| Compound | Symmetry | System | Functional | Remark | Result | expt. |
|---|---|---|---|---|---|---|
| HfTa2CrC4 | C2/m | - | MACE-MPA-0 (machine-learned potential) | without LO-TO splitting | top zone-centre optical mode 712 cm^-1 | - |
| orthorhombic ordered Cd$_{0.75}$Mg$_{0.25}$S$_{0.5}$Te$_{0.5}$ | Pmm2 | - | MS2 | - | direction-averaged hole mass m$_h$ (harmonic mean) 0.322 m0 | - |
| tetragonal ScAu$_4$As$_2$ | P4$_2$/mnm | - | MACE-MPA-0 (machine-learned potential) | without LO-TO splitting | top zone-centre optical mode 174 cm^-1 | - |
| rhombohedral Zr$_2$BiAs | R$\bar{3}$m | - | r²SCAN | - | K$_0$ 101 GPa | - |
| monoclinic Mn$_3$Mg$_3$Se$_2$Te$_4$ | Cm | - | SevenNet-l3i5 (machine-learned potential) | - | ΔE$_f$ -0.60 eV per atom | - |
| orthorhombic K$_2$MnSe$_2$ | Ibam | - | r²SCAN | not the ground state | a-axis lattice constant 7.087 Å; cell length b 13.24 Å; lattice parameter c 6.524 Å; crystal density 3.159 g/cm^3; average nearest-neighbor distance ⟨d$_{NN}$⟩ 2.858 Å | a = 7.166, b = 13.193, c = 6.44 Å (diffraction, on the paper's own axes) |
| orthorhombic Ba$_2$InP$_2$ | Cmc2$_1$ | ε$_{biax}$ = +0.5% in the (001) plane | DFT-LDA | doubtful | N(E) within ~0.2 eV of E$_F$ 0.309 states/eV per atom | - |
| orthorhombic ordered In$_{0.8}$Al$_{0.2}$P$_{0.6}$Sb$_{0.4}$ | Imm2 | under 4 GPa pressure | HSE | - | calculated minimum direct energy gap 1.020 eV | - |
| monoclinic NbCuTe$_2$ | P2$_1$/m | - | r²SCAN | - | average volume per atom 22.7 Å³/atom | - |
| NaPbCoH6 | Cm | - | GGA-PBEsol | - | ΔE$_f$ -0.05 eV per atom | - |
| NbGe2 | I4/mmm | +0.75% biaxial strain in the (001) plane | r²SCAN | - | average volume per atom 16.5 Å³/atom | - |
| monoclinic YbYO$_4$ | Cm | - | PBEsol+SOC | 4f levels left out | calculated minimum direct energy gap 3.783 eV | - |